Simulation summary

| crystal | symmetry | case | observed | method | remark | calculated bandgap [eV] |
|---|---|---|---|---|---|---|
| Hf₃Ru₃BiAsP | P6̄ | - | - | SCAN | - | 0.00 |
| NaLiNb₂O₆ | R3 | - | - | PW91 | - | 3.88 |
| (110)-oriented chalcopyrite cadmium germanium arsenide surface | - | t_film = 6.3 Å | bulk CdGeAs2 (I-42d): band gap = 0.57 eV | DFT-PBEsol | - | 0.33 |
| alpha-Na₂MgPb | - | - | band gap = 0 eV (metallic, no gap) | TPSS | - | 0.00 |
| Y2O3 | R-3c | - | Y2O3 (Ia-3): band gap = 5.5 eV | PBE0@PBE | - | 6.87 |
| W₆Mo | R3̄ | - | - | PW91 | - | 0.00 |
| TaAs | I41md | - | - | DFT-HSE06 | doubtful: the gap is so narrow that the bands may be crossed or inverted | 0.07 |
| (100)-oriented θ-alumina surface | - | t_film = 5.8 Å | bulk Al2O3 (θ, C2/m): band gap = 7.4 eV | PBE0@PBE | - | 6.72 |
| Sb₄SSe₂Te₃ | Cm | 2D slab, 3L | - | DFT-HSE06 | - | 0.46 |
| magnesium germanium nitride | P3m1 | - | MgGeN2 (Pna21): band gap = 4.28 eV (film, optical transmittance) | HSE06+D3(BJ) | - | 1.36 |
| spinel CdAl2S4 | Fd-3m | - | CdAl2S4 (tetragonal, I-4): band gap = 4.2 eV (approximate) | HSE06@PBE | - | 3.52 |
| rock-salt lead telluride | - | - | band gap = 0.29 eV (cubic, 300 K) | HSE06@PBE | - | 1.14 |
| 4H-SiC | P63mc | - | band gap = 3.26 eV (4H polytype) | DFT-HSE06 | - | 3.19 |
| (100)-oriented Cu₃Al surface | Pmmn | t_film = 4.2 Å | - | PBEsol+D3(BJ) | - | 0.00 |
| CaMg₉Co₂ | P6/mmm | - | - | DFT-r2SCAN | - | 0.00 |
| K₂TaNbO₆ | R3m | - | KTa0.5Nb0.5O3 (alloy): band gap = 3.6 eV | DFT-PBE | - | 2.07 |